Calculated properties

At the PET-OMat-S (machine-learned potential) level, FeO$_6$RuSc$_2$ (space group Pmm2) (remark: doubtful: it relaxed to a cell whose proportions differ from the given one's by over 8%; without LO-TO splitting) shows a highest phonon wavenumber at q = 0 (without LO–TO splitting) of 780 cm^-1.
At the MACE-MPA-0+D3(BJ) (machine-learned potential) level, ZrSiS (space group P4/nmm) (-1.2% biaxial strain in the (001) plane) shows a volume of 16 A^3/atom. Experimentally, unstrained ZrSiS (P4/nmm) has a volume of 16.95 Å³/atom (diffraction).